Calculated properties

We ran rev-vdW-DF2 on MoCo2Au2 (No. 164) and found that its total magnetic moment per atom is 0.3 μB per atom. When La2ScSi2 (No. 71) is calculated with GGA-PBEsol, the ΔE_f is -0.7 eV atom⁻¹. We ran r2SCAN+rVV10 on Ba2Pt2Zn (No. 166) and found that its ΔE_f is -0.6 eV atom⁻¹. We ran HSE12 on YHgGa2Al (No. 22) and found that its calculated energy gap is 0.0 eV. We ran PBE0 on sodium hydrosulfide (No. 87) ((001) in-plane biaxial strain of +1.2%) and found that its calculated energy gap is 4.6 eV. We ran PET-MAD-S 1.6 (machine-learned potential) on Na4BaSb2 (No. 166) and found that its lowest optical phonon frequency at Γ (imaginary shown as negative) is 59.58 1/cm. We ran r2SCAN meta-GGA on Na4H2O2BrCl (No. 6) (ε_[010] = -1%, uniaxial) and found that its lowest optical phonon frequency at Γ (imaginary shown as negative) is 65.42 1/cm. We ran GGA-PBEsol on MoAgGa2 (No. 123) and found that its volume per atom is 15 A^3/atom. We ran GFN1-xTB (tight binding) on In2Al3As3P2 (No. 160) (at a pressure of 1.5 GPa) and found that its volume per atom is 23 A^3/atom. We ran HSEsol on PdNiSn4 (No. 123) (at a pressure of 2 GPa) and found that its calculated energy gap is 0.0 eV. When MgPd3Ag2 (P-3m1) is calculated with PBEsol+SOC, the DOS within ~0.2 eV of E_F is 0.216 states/eV per atom. We ran PET-OMAD-S (machine-learned potential) on Pd4Au (No. 71) and found that its ΔE_f is 0.0 eV atom⁻¹. We ran r2SCAN meta-GGA on NbRu3 (No. 166) and found that its DOS within ~0.4 eV of E_F is 1.070 states/eV per atom. When AlInV2O8 (No. 12) is calculated with r2SCAN meta-GGA, the volume per atom is 12 A^3/atom. When MgPtCuGa (No. 216) is calculated with MACE-MPA-0 (machine-learned potential) (remark: without LO-TO splitting), the maximum zone-center phonon frequency (no LO-TO splitting) is 273 1/cm. When silver thiophosphate (No. 31) is calculated with HSEsol, the calculated energy gap is 2.1 eV. Measurements on it find a band gap of 2.43 eV (powder, diffuse reflectance). When MoSeTe (No. 186) is calculated with r2SCAN+rVV10 (remark: without LO-TO splitting), the maximum zone-center phonon frequency (no LO-TO splitting) is 289 1/cm. We ran HISS on KNa2BiBr6 (No. 146) and found that its calculated energy gap is 4.9 eV. We ran r2SCAN meta-GGA on In4PNSb2 (No. 160) and found that its calculated density is 5.663 g/cc, its mean nearest-neighbour (NN) spacing is 2.518 Å, its unit cell dimension a is 4.232 Å, its c is 42.42 Å and its average nearest-neighbor distance at the 4-coordinate N site is 2.401 Å. When copper aluminum disulfide (No. 194) is calculated with r2SCAN meta-GGA, the calculated density is 3.470 g/cc, the mean nearest-neighbour (NN) spacing is 2.202 Å, the unit cell dimension a is 3.538 Å, the c is 13.66 Å and the average nearest-neighbor distance at the 4-coordinate S site is 2.342 Å. As measured, CuAlS2 (I-42d) has a density of 3.45 g/cm³. We ran PET-OMAD-S (machine-learned potential) on SrCaAuP (No. 216) and found that its bulk modulus B is 54 GPa. When ordered Ge0.625Si0.375 (No. 6) ((001) in-plane biaxial strain of +2.4%) is calculated with GGA-PBEsol, the E_strain is 13.56 meV atom⁻¹ and the mean biaxial stress (tension positive) is 3.987 GPa. When Zr2MnB4 (Immm) is calculated with GGA-PBEsol, the bulk modulus B is 190 GPa. We ran r2SCAN meta-GGA on Sr2CN2F2 (No. 164) (remark: doubtful) and found that its hole conductivity effective mass (directional harmonic mean) is 6.372 m_0.